LDA run on Pb2TaO4 (space group I4/mmm), lattice fixed to that of Ba2TaO4 finished: theoretical electronic band gap = 0.00 eV
r2SCAN run on Mn3P (space group Cmcm) (remark: not the ground state) finished: calculated density = 6.235 g/cm³, avg. NN distance r_NN = 2.385 Å, a = 3.544 Å, lattice parameter b = 16.26 Å, lattice parameter c = 3.620 Å, mean distance between the phosphorus site and the 9 closest atoms = 2.485 Å; vs experimental value: Mn3P (I-4): density 6.698 g/cm³ (X-ray)
HSE06 run on AgZnNbO4 (space group I-4), +0.75% biaxial strain in the (001) plane finished: lattice strain Δd/d_0 of the (001) planes = -1.025 %
r2SCAN run on K2NiCl5 (space group I4mm), lattice fixed to that of Rb2NiCl5 finished: total magnetic moment per atom = 0.12 μB/atom
AM05 run on AuSbTe2 (space group Cmmm) finished: theoretical electronic band gap = 0.00 eV
r2SCAN run on Ru2Al3 (space group I4/mmm), +1.5% strain along the [100] axis, no transverse cell relaxation finished: theoretical electronic band gap = 0.00 eV
LDA run on Al8C2S7O (space group Cm), (010) plane strained biaxially by -0.75% finished: theoretical electronic band gap = 1.94 eV
HSE06 run on Y3ScO6 (space group R3) finished: theoretical minimum vertical band gap = 6.256 eV
SevenNet-l3i5 (machine-learned potential) run on SrLa2TaO6 (space group R-3) finished: G_H = 31.00 GPa, VRH-averaged elastic modulus E = 82.30 GPa, second-order elastic constant C11 = 159.2 GPa, second-order elastic constant C12 = 78.99 GPa, second-order elastic constant C13 = 47.33 GPa, second-order elastic constant C33 = 91.98 GPa
HSE06 run on CaGeTe2 (space group Fd-3m) finished: strong-absorption edge at α = 10 × 10⁴ cm⁻¹ = 2.356 eV, optical reflectance for 589 nm light = 39.29 %, real part of the complex refractive index at 589 nm = 4.359, Im(ñ) at 589 nm = 0.005, real part of the complex refractive index at 193 nm = 0.533, Im(ñ) at 193 nm = 1.836
r2SCAN+rVV10 run on WSe2 (space group P-6m2), at p = 2 GPa finished: a = 3.283 Å, lattice parameter c = 19.76 Å, calculated density = 9.231 g/cm³, avg. NN distance r_NN = 2.527 Å, min. W–1NN distance = 2.526 Å, longest W bond length in the first coordination shell = 2.527 Å; vs experimental value: WSe2 (P63/mmc) at ambient pressure: density 9.2 g/cm³
r2SCAN run on Zr2Mo2C3 (space group R-3m) finished: N(E) within ~0.2 eV of E_F = 0.441 states/eV per atom
LDA run on BaZnIn (space group P-6m2) finished: N(E) within ~0.2 eV of E_F = 0.716 states/eV per atom, mean Fermi velocity ⟨v_F⟩ = 3.763 10⁵ m/s
optB88-vdW run on La2YIn3S6 (space group C2/m) finished: average electron effective mass = 0.80 m_0
PBEsol run on ZrCr2AlC2 (space group P63/mmc) finished: second-order elastic constant C13 = 103.1 GPa, second-order elastic constant C33 = 313.6 GPa, second-order elastic constant C44 = 115.4 GPa, maximum spin magnetic moment on a single atom = 1.009 Bohr magnetons, Poisson's ratio (Hill) = 0.223, polycrystalline P-wave velocity = 7.317 km s⁻¹
PET-OMat-S (machine-learned potential) run on Co4Ga3Ge (space group P4/mmm) finished: incompressibility = 161 GPa
PBEsol run on AuBGeS4 (space group I-4) finished: static k value = 13.0
B3PW91 run on Sb4SeO7 (space group P-1) finished: theoretical minimum vertical band gap = 1.414 eV
LDA run on Ti3S3Se2Te (space group P3m1) finished: N(E) within ~0.2 eV of E_F = 0.690 states/eV per atom
SevenNet-l3i5 (machine-learned potential) run on PtGe4S2Te3 (space group Cm) finished: incompressibility = 34 GPa
r2SCAN+rVV10 run on La2Ir3RhGe4 (space group P-4m2), at p = 20 GPa (remark: doubtful: the k-mesh, or the interpolation on it, may be too coarse) finished: N(E) within ~0.2 eV of E_F = 0.496 states/eV per atom
HSE06 run on GeSc4Se7 (space group P-3m1), +0.75% uniaxial strain along [11-20] finished: theoretical minimum vertical band gap = 1.926 eV
G0W0+BSE run on MgBeZn4S6 (space group Cm), -2% uniaxial strain along [100] finished: index of refraction n at a wavelength of 589 nm accounting for electron-hole attraction = 2.413
PBEsol run on Fe2AlB2 (space group Cmmm), +3.6% shear strain between [100] and [001] finished: total magnetic moment per atom = 0.47 μB/atom; vs experimental value: Fe2AlB2 (Cmmm): net moment 0.48 μB/atom (at 2 K, by magnetometry, on a single crystal)